[PBEsol+D3(BJ)-ATM] Cs2SnCl4IBr (space group I4mm): calculated bandgap energy = 1.16 eV
[evGW@r2SCAN] MgCN2 (space group R-3m), +2% biaxial strain in the (0001) plane: calculated bandgap energy = 6.96 eV
[evGW0@PBEsol] 3R-MoSSe (space group R3m), +1.5% biaxial strain in the (0001) plane, other dimensions held (remark: doubtful: the step to a band edge, which was taken from another method's bands, may not hold here): calculated bandgap energy = 1.12 eV; vs experiment: MoSSe (Janus 1H monolayer, P3m1): optical gap = 1.75 eV (monolayer, 77 K, photoluminescence)
[hybrid DFT (HSE06)] CsSr2SbO (space group P4/mmm): calculated bandgap energy = 0.41 eV
[DFT-LDA] Hf3Al2B4 (space group R32), +0.8% uniaxial strain along [1-100]: calculated bandgap energy = 0.00 eV
[DFT (PBEsol)] MoCuNi2 (space group I-4m2): calculated bandgap energy = 0.00 eV
[DFT (PBEsol)] magnesium telluride (space group #225): calculated bandgap energy = 0.38 eV; vs experiment: MgTe (phase not stated): band gap = 3.49 eV
[DD-RSH-CAM] SnPbCl4 (space group #2): calculated bandgap energy = 4.64 eV
[optB88-vdW] SrRuP (space group #129): calculated bandgap energy = 0.00 eV
[hybrid DFT (HSE06)] Zr2Pt2GaP (space group #122): calculated bandgap energy = 1.50 eV
[hybrid DFT (HSE06)] CsRb2WO3F3 (space group #146): calculated bandgap energy = 6.14 eV
[hybrid DFT (HSE06)] SrAuSn2Si (space group #107): calculated bandgap energy = 0.00 eV
[DFT (PBEsol)] Li3SbSe4 (space group #121): calculated bandgap energy = 1.43 eV
[DFT (PBEsol)] Y2AuCu3 (space group #99): calculated bandgap energy = 0.00 eV
[hybrid DFT (HSE06)] Hf2C (space group P-3m1): calculated bandgap energy = 0.00 eV
[DSH] In2GeI4 (space group #12), fixed In2SnI4 cell: calculated bandgap energy = 2.30 eV
[hybrid DFT (HSE06)] MgNbOsGa (space group #216): calculated bandgap energy = 0.97 eV
[B3PW91] MgCdO2 (space group #59): calculated bandgap energy = 2.82 eV
[HSE06+D3] NiO2 (space group P63mc), -0.75% biaxial strain in the (0001) plane: calculated bandgap energy = 2.75 eV
[hybrid DFT (HSE06)] Ba3LaO4 (space group #12), -1.5% isotropic strain within the (001) plane: calculated bandgap energy = 0.00 eV
[ωB97X] GaAl2As2Sb (space group Imm2), +2.4% biaxial strain in the (010) plane: calculated bandgap energy = 5.59 eV
[AM05] RhCu2Zn4 (space group I4/mmm), on the lattice of RhPt2Zn4: calculated bandgap energy = 0.00 eV
[SOGGA] Hf2WPd (space group #65): calculated bandgap energy = 0.00 eV
[hybrid DFT (HSE06)] Co2HfGa (space group #123), +1.5% isotropic strain within the (001) plane: calculated bandgap energy = 0.00 eV
[PBEsol+D3(BJ)] Ba2AgCu (space group R3m), -1% biaxial strain in the (11-20) plane: calculated bandgap energy = 0.00 eV
[r2SCAN+rVV10] Ti2SSeTe2 (space group #6): calculated bandgap energy = 0.00 eV
[DFT (r2SCAN)] HfTa2CN2 (space group I4mm): calculated bandgap energy = 0.00 eV
[DFT (PBEsol)] ZnRh2NiC (space group P4/mmm): calculated bandgap energy = 0.00 eV
[DFT-LDA] TlCdRhF6 (space group #149): calculated bandgap energy = 1.66 eV
[hybrid DFT (HSE06)] CdZn3SeTe3 (space group #38), +0.5% isotropic strain within the (010) plane: calculated bandgap energy = 1.75 eV
[DFT (r2SCAN)] La3Bi6SbAs2 (space group #12), -1% isotropic strain within the (010) plane: calculated bandgap energy = 0.00 eV
[hybrid DFT (HSE06)] Ba3Mg2Cu2As4 (space group P-3m1): calculated bandgap energy = 0.87 eV